First-principles data

Formula  Symmetry  Functional  Calculated Eg [eV]  experiment
Cs2Si2O3S2  Cmc21  HSE  5.0  -
orthorhombic Cu3BS3  Cmc2_1, No. 36  r2SCANh  2.0  -
hexagonal KV3O6(SeO3)2  P6_3, No. 173  HSE  4.0  -
zinc blende ZnTe  -  DD-r2SCANH with spin-orbit coupling  2.3  band gap 2.26 eV
trigonal Sc2Ga2Te5  P3m1, No. 156  HSE  0.6  -
VF4  Cmce  r2SCAN+U+rVV10  2.1  -
trigonal RaSr2I6  P31m, No. 157  r2SCAN+rVV10  4.1  -
PbBrF  P4/nmm  DD-RSH-CAM with spin-orbit coupling  3.9  -
hexagonal BaSb  P-62m, No. 189  r2SCAN+rVV10  0.4  -
hexagonal RhTeI  P6_3mc, No. 186  HSE  0.9  -
tetragonal MnPO4  I-4, No. 82  r2SCAN+U  2.2  -
ThZr2Te6  R-3  HSE  0.7  -